Simulation summary

CrVB2 [Amm2] was studied in HSE06, where its DOS within ~0.2 eV of E_F equals 0.349 states/eV per atom and its mean Fermi velocity ⟨v_F⟩ equals 4.961 10⁵ m/s.

Within BEEF-vdW, TiZrPt2S4Se4 [C2/m] is found to have a formation energy per atom of -0.75 eV/atom.

Within PBEsol, Ag2RuZr [P4/mmm] is found to have an intrinsic resistivity at 300 K of 13.2 μΩ cm.

InLu3C6N12 [R3] was studied in PBEsol (remark: doubtful: two programs disagree under PBEsol), where its m_e* equals 2.10 m_e.

Within HSE06, Mg2YAs2 [P-3m1] is found to have a DOS within ~0.2 eV of E_F of 0.294 states/eV per atom, an isotropic shear modulus μ (Hill approximation) of 40.72 GPa, a polycrystalline Young's modulus (Hill) of 102.2 GPa, a c11 of 117.0 GPa, a c12 of 46.98 GPa and a c13 of 46.63 GPa.

Within HSE06, Al2Hf [Cmmm] is found to have a bulk modulus B_0 of 113 GPa.

Ta2SrO6 [P-31m] was studied in MACE-MPA-0 (machine-learned potential), where its formation energy per atom equals -3.20 eV/atom.

K2TlInI4 [P2/m] was studied in r2SCAN+rVV10, where its m_e* equals 0.41 m_e.

A15 W3Si [Pm-3n] was studied in PBEsol, where its theoretical density equals 16.37 g/cc, its avg. NN distance r_NN equals 2.522 Å, its unit cell dimension a equals 4.899 Å and its mean nearest-neighbour (NN) distance of tungsten for a coordination number of 14 equals 2.847 Å. In experiments on W3Si (Pm-3n), the density is 16.2 g/cm³ (X-ray) and a = 4.91 Å (A15).

Within PET-OMAD-S (machine-learned potential), V2AlC [R-3m] is found to have a softest optical mode frequency at q = 0 (negative if unstable) of 177.5 cm-1.

Ca2SrSSe2 [Immm] (under biaxial strain of -3.6% in the (001) plane, other dimensions fixed) was studied in PBEsol, where its static dielectric constant κ equals 11.1.

Within r2SCAN, Y2Ag3 [I4/mmm] (on the lattice of Sc2Ag3) is found to have a DOS within ~0.2 eV of E_F of 0.572 states/eV per atom, an unscreened plasma energy averaged over polarisation directions of 4.577 eV, an in-plane Drude plasma frequency of 4.769 eV, a ħω_p,c of 4.168 eV, a (ρλ)_avg over directions of 12.80 10⁻¹⁶ Ω m² and a (ρλ)_ab of 12.16 10⁻¹⁶ Ω m².

Within PET-MAD-S 1.6 (machine-learned potential), Al3GaInAs5 [R3m] is found to have a mean atomic volume of 24.0 Å3/atom.

SnIn3 [Pm-3m] was studied in r2SCAN, where its mean Fermi velocity ⟨v_F⟩ equals 10.10 10⁵ m/s.

Within PBEsol+DMFT, SnCrO2 [P63/mmc] (under biaxial strain of +1.5% in the (11-20) plane, other dimensions fixed) is found to have a long-time d-shell moment in the paramagnet (maximum over sites) of 2.949 μB and a largest unscreened (instantaneous) d-shell local moment of 3.085 μB.

LiMg2GaS4 [I-42m] was studied in PBEsol, where its softest optical mode frequency at q = 0 (negative if unstable) equals 114.4 cm-1, its relative permittivity ε_r (electronic contribution, averaged over directions) equals 4.506, its long-wavelength index of refraction (isotropic average) equals 2.123 and its birefringence Δn (n_e − n_o) equals 0.035.

SnAg4Sb [P4mm] was studied in r2SCAN, where its calculated E_g equals 0.00 eV.

Within r2SCAN, Sn2Pd2La [C2/m] is found to have a mean atomic volume of 23.1 Å3/atom.

In3SbTe2 [Immm] was studied in PET-OMAD-S (machine-learned potential) (remark: without LO-TO splitting), where its highest phonon wavenumber at q = 0 (without LO–TO splitting) equals 124 cm-1.

MgMoN2 [P63/mmc] (+1.6% uniaxial strain along [11-20]) was studied in r2SCAN, where its unit cell dimension a equals 2.913 Å, its length of lattice vector c equals 10.50 Å, its theoretical density equals 6.317 g/cc, its avg. NN distance r_NN equals 2.119 Å, its shortest N–neighbor distance in the first coordination shell equals 2.112 Å and its largest N–ligand distance in the first coordination shell equals 2.161 Å. Experimentally, unstrained MgMoN2 (P63/mmc) has a = 2.911, c = 10.55 Å (298 K, diffraction).

In4SbPBi2 [I-4] was studied in LDA, where its transverse acoustic velocity v_T in polycrystalline form equals 1.805 km/s and its Debye temperature derived from elastic moduli equals 188.2 K.

Within PBEsol, TiGeAs [I4mm] is found to have a softest optical mode frequency at q = 0 (negative if unstable) of 139.0 cm-1.

GaInAg2Se4 [I-4] (keeping the Ag2InGaS4 lattice) was studied in HSE06, where its calculated E_g equals 1.46 eV. Experiment gives unstrained AgGa0.5In0.5Se2 (alloy, I-42d) a band gap of 1.4 eV (optical transmission edge).

Ga5Al3C2O8 [P1] was studied in LDA, where its m_e* equals 0.34 m_e.

Within LAK, Al6GaP2As5 [R3m] is found to have a calculated E_g of 2.01 eV.

BaAs [P-62m] (keeping the BaSb lattice) was studied in M05-2X, where its calculated minimum direct band gap equals 3.096 eV.

HgAg2GeSe2Te2 [Fmm2] was studied in r2SCAN, where its formation energy per atom equals -0.18 eV/atom.

Au2SiTe3 [Cmc21] was studied in HSE06+D3 (remark: without LO-TO splitting), where its highest phonon wavenumber at q = 0 (without LO–TO splitting) equals 385 cm-1.

3R-NbSe2 (uniaxial strain ε = -1% along [11-20]) was studied in r2SCAN-L, where its DOS within ~0.2 eV of E_F equals 0.964 states/eV per atom and its mean Fermi velocity ⟨v_F⟩ equals 2.211 10⁵ m/s.

Within HSE06+D3(BJ), Pt3SSe2Te3 [P3m1] is found to have a softest optical mode frequency at q = 0 (negative if unstable) of 43.12 cm-1.

RhCo3As4 [Pm] was studied in PBEsol, where its formation energy per atom equals -0.38 eV/atom.

Within MS1, AlGa5P4Sb2 [Pmm2] (-0.75% (001) biaxial strain) is found to have a calculated minimum direct band gap of 0.687 eV.